DFT results

## SnCSi2O8 [P3]
MACE-MPA-0+D3(BJ) (machine-learned potential) results
cell volume per atom: 15.0 Å^3/atom

## PdPtGeSi [Pm]
MACE-MPA-0 (machine-learned potential) results
cell volume per atom: 15.8 Å^3/atom

## Hf3Zr3O2 [C2], -1% isotropic strain within the (001) plane
GGA-PBEsol results
cell volume per atom: 16.8 Å^3/atom

## ZnSc2Se4 [I-42m]
GGA-PBE results
cell volume per atom: 29.1 Å^3/atom

## Sc2Ge2Te5 [P-3m1], -2% biaxial strain in the (0001) plane
rVV10 results
cell volume per atom: 29.0 Å^3/atom

## LiMn6In3Sb3 [P-6m2]
GGA-PBEsol results
cell volume per atom: 16.8 Å^3/atom

## Ti2CN [Pmm2], -1.2% isotropic strain within the (100) plane
GGA-PBE results
cell volume per atom: 10.1 Å^3/atom

## Ti2Sn3O10 [Cmmm]
MACE-MPA-0 (machine-learned potential) results
cell volume per atom: 11.8 Å^3/atom

## β-NiZn [Pm-3m]
GGA-PBE results
cell volume per atom: 12.0 Å^3/atom
expt.: volume 12.30 Å³/atom (diffraction)

## MgZnSi2O6 [R3], +1% isotropic strain within the (10-10) plane
rigid-ion Morse (force field) results
cell volume per atom: 9.3 Å^3/atom

## cubic SrHfO3 [Pm-3m], at 4.5 GPa
rVV10 results
cell volume per atom: 14.0 Å^3/atom

## TaIr2WO8 [Cmm2]
GGA-PBEsol results
cell volume per atom: 11.2 Å^3/atom

## TaSiC2 [P63mc]
SevenNet-0 (machine-learned potential) results
remark: doubtful: it relaxed to a cell whose proportions differ from the given one's by over 8%
cell volume per atom: 12.0 Å^3/atom

## beta-Mg3As2 [P-3m1], -2% biaxial strain in the (10-10) plane
revTPSS results
cell volume per atom: 20.8 Å^3/atom
expt.: unstrained Mg3As2 (Pn-3m): volume 22.70 Å³/atom (diffraction)

## PdSn [Pnma]
GGA-PBEsol results
cell volume per atom: 19.0 Å^3/atom
expt.: volume 18.74 Å³/atom (diffraction)

## Pb2ZrTiO6 [Pmm2]
r2SCAN+rVV10 results
cell volume per atom: 13.6 Å^3/atom